{"formula": "Sc3AlN4", "sg": "R-3m", "xc": "SevenNet-0 (machine-learned potential)", "elastic stiffness constant C44 [GPa]": 106.1, "ν (Hill average)": 0.292, "longitudinal wave speed c_L in a polycrystal [km/s]": 9.255, "polycrystalline transverse sound velocity [km/s]": 5.013, "Debye temperature derived from elastic moduli [K]": 756.9}
{"formula": "CuPdCoFe", "sg": "Pmmm, no. 47", "xc": "DFT (PBE)", "density of states N(E) averaged over approximately E_F ± 0.2 eV [states/eV per atom]": 0.791, "⟨v_F⟩ [10⁵ m/s]": 3.108, "spin polarization near the Fermi level [%]": -63.04, "highest spin moment of any atom [Bohr magnetons]": 2.888}
{"formula": "MgCdS2", "sg": "P3m1, no. 156", "xc": "PBE0@PBE", "theoretical E_g^dir [eV]": 3.547}
{"formula": "RhFe3N", "sg": "Pm-3m, no. 221", "xc": "DFT-LDA", "remark": "doubtful", "density of states N(E) averaged over approximately E_F ± 0.2 eV [states/eV per atom]": 1.439}
{"formula": "LuCoMnO4", "sg": "R3m", "xc": "r2SCAN meta-GGA", "net spin moment [μB/atom]": 1.00}
{"formula": "Ti8Hf", "sg": "Amm2, no. 38", "xc": "PET-MAD-S 1.6 (machine-learned potential)", "atomic volume [Å³ per atom]": 17.7}
{"formula": "Co", "sg": "Fm-3m", "xc": "WC", "electronic density of states at the Fermi level N(E_F) [states/eV per atom]": 1.180, "⟨v_F⟩ [10⁵ m/s]": 3.765, "spin polarization near the Fermi level [%]": -74.88, "VRH shear modulus G [GPa]": 109.9, "isotropic Young's modulus in the Voigt–Reuss–Hill (VRH) scheme [GPa]": 285.7, "elastic stiffness constant C11 [GPa]": 324.8, "observed": "Young's modulus 199.7 GPa (β (fcc), 298 K), C11 225 GPa (298 K); Co (P63/mmc): shear modulus 76.532 GPa"}
{"formula": "ScInO3", "sg": "Cm, no. 8", "xc": "DFT (PBEsol)", "first-shell ⟨d⟩ at the Sc site [Å]": 2.110}